DFT results

| Crystal | Symmetry | measured | Method | Remark | Result |
|---|---|---|---|---|---|
| tetragonal Cs₂PdI₃Br₃ | P4/mmm | - | HSE06 hybrid DFT | - | calculated least direct gap 0.50 eV |
| monoclinic RbBiClF₆ | Pm | - | HSE06 hybrid DFT | - | calculated least direct gap 3.03 eV |
| cubic LiBaSb | F4̄3m | - | r2SCAN meta-GGA | - | calculated least direct gap 1.93 eV |
| RbSbF6 | Cmcm | - | DFT (PBE) | - | calculated least direct gap 5.37 eV |
| orthorhombic LiSrAs | Pnma | - | DFT (PBE) | - | calculated least direct gap 1.13 eV |
| orthorhombic lanthanum gallate | Pnma | band gap = 4.4 eV | r2SCAN meta-GGA | - | calculated least direct gap 4.51 eV |
| monoclinic K₂MgSiS₄ | C2 | - | HSEsol | - | calculated least direct gap 4.25 eV; density 1.90 g/cm³; energy above competing phases 57 meV/atom |
| orthorhombic RbNaCoO₃ | Cmcm | - | r2SCAN+U | - | calculated least direct gap 0.71 eV |
| triclinic Li₄TeO₅ | P1̄ | - | HSE06 hybrid DFT | - | calculated least direct gap 5.08 eV; calculated band gap with spin-orbit coupling 4.90 eV |
| xenotime-type lutetium arsenate | - | - | HSE06 hybrid DFT | - | calculated least direct gap 6.03 eV; density 6.86 g/cm³; energy above competing phases -185 meV/atom |
| monoclinic Rb₅K₅Cd₃O₈ | Cm | - | r2SCAN meta-GGA | - | calculated least direct gap 1.49 eV |
| monoclinic lithium metavanadate | P2₁/m | LiVO3 (C2/c): band gap = 3.1 eV (powder, 295 K, diffuse reflectance) | r2SCAN+rVV10 | - | calculated least direct gap 3.22 eV |
| rutile-type manganese(II) fluoride | - | band gap = 9.0 eV (rutile) | HSE06 hybrid DFT | - | calculated least direct gap 4.86 eV |
| rhombohedral thallium bismuth selenide | R3̄m | - | HSE06 hybrid DFT | - | calculated least direct gap 0.47 eV |
| monoclinic BC | C2/m | - | HSE06 hybrid DFT | - | calculated least direct gap 4.71 eV; density 2.47 g/cm³ |
| chalcopyrite silver aluminum telluride | - | band gap = 2.35 eV | HSE06 hybrid DFT | - | calculated least direct gap 2.12 eV |
| monoclinic LiZnSbO₄ | C2/m | - | r2SCAN meta-GGA | - | calculated least direct gap 1.88 eV |
| HfSi2C3 | R3m | - | DFT (PBE) | - | calculated least direct gap 1.03 eV |
| orthorhombic BaPb₂F₆ | Immm | - | PBE0 | - | calculated least direct gap 7.05 eV; density 6.71 g/cm³; energy above competing phases 3 meV/atom |
| trigonal LiNdO₂ | P3m1 | - | r2SCAN meta-GGA | 4f levels left out | calculated least direct gap 4.84 eV |
| tetragonal Cs₂Hg₆S₇ | P4₂nm | band gap = 1.63 eV (tetragonal), density = 6.789 g/cm³ (tetragonal, 215 K, calculated from X-ray cell) | HSEsol | - | calculated least direct gap 1.17 eV; calculated band gap with spin-orbit coupling 1.16 eV; density 6.66 g/cm³; energy above competing phases 59 meV/atom |
| monoclinic lithium boron nitride | C2/m | Li3BN2 (α, tetragonal, P42212): density = 1.747 g/cm³ (calculated from X-ray cell) | r2SCANh | - | calculated least direct gap 5.12 eV; density 1.80 g/cm³; energy above competing phases 19 meV/atom |
| InAlS2 | C2/m | - | r2SCAN meta-GGA | - | calculated least direct gap 2.07 eV |
| rhombohedral AuTaN₂ | R3̄m | - | HSE06 hybrid DFT | - | calculated least direct gap 0.93 eV |